A sheet of monoclinic SnPtS4 (space group P2/m, monoclinic) (layer number N = 1) was studied in optB86b-vdW, where its calculated direct band gap equals 1.728 eV.
A (100) slab of orthorhombic scandium tantalate (ScTaO4) (space group Cmmm, orthorhombic) (10.0-Å-thick slab) was studied in DFT-r2SCAN, where its calculated direct band gap equals 0.692 eV.
A (100) slab of orthorhombic GaAl2P3 (space group Imm2, orthorhombic) (3.9-Å-thick slab) was studied in DFT-PBEsol, where its calculated direct band gap equals 2.173 eV.
Within HSE06@PBE, a sheet of monoclinic Sb2SeTe2 (space group Pm, monoclinic) (layer count 2) is found to have a calculated direct band gap of 0.649 eV. In experiments on bulk Sb2SeTe2 (alloy, R-3m), the band gap is 0.24 eV (300 K, infrared transmission).
Within DFT (LDA), a (110) slab of rutile magnesium fluoride (16.4-Å-thick slab) is found to have a calculated direct band gap of 5.724 eV. As measured, bulk MgF2 (P42/mnm) has a band gap of 12.2 eV.
A (11-20) slab of rhombohedral Zr2IrAuSn2 (space group R3m, rhombohedral) (9.0-Å-thick slab) was studied in DFT-HSE06, where its calculated direct band gap equals 0.156 eV.
A (100) slab of monoclinic Ge2Si (space group C2/m, monoclinic) (H-terminated 17.8 Å slab) was studied in DFT (LDA), where its calculated direct band gap equals 0.874 eV.
A sheet of trigonal Ga2SeS (space group P-3m1, trigonal) (layer number N = 1) was studied in PBEsol+D3(BJ), where its calculated direct band gap equals 2.305 eV.
A sheet of trigonal Al2SeS (space group P-3m1, trigonal) (layer number N = 1) was studied in DFT (LDA), where its calculated direct band gap equals 2.618 eV.
tetragonal lithium indium oxide was studied in HSE06@PBE, where its calculated direct band gap equals 4.031 eV.
A (001) film of magnesium oxide (MgO) (~8 Å thick, outermost Mg replaced by Cd) was studied in PBE+D3, where its calculated direct band gap equals 1.123 eV.
The (010) surface of In3AlGaN2As3 (space group Cm) (7.8 Å film) was studied in PBE+D3, where its calculated direct band gap equals 0.730 eV.
Within HSE06@PBE, a (10-10) slab of trigonal CsRbCl2 (space group P-3m1, trigonal) (12.0-Å-thick slab) is found to have a calculated direct band gap of 5.873 eV.
tetragonal calcium chromate (CaCrO4) (space group I41/amd, tetragonal) was studied in B3LYP, where its calculated direct band gap equals 3.938 eV.
The (010) surface of In3AlP4 (space group Cm) (6.2 Å film) was studied in HSE06@PBE, where its calculated direct band gap equals 1.472 eV. Experimentally, In3AlP4 (alloy, P63mc) has a band gap of 2.05 eV (nanostructure, 300 K, cathodoluminescence).
Within DFT-PBE, the (11-20) surface of In2GaSbAs2 (space group P3m1) (8.8 Å film) is found to have a calculated direct band gap of 0.795 eV.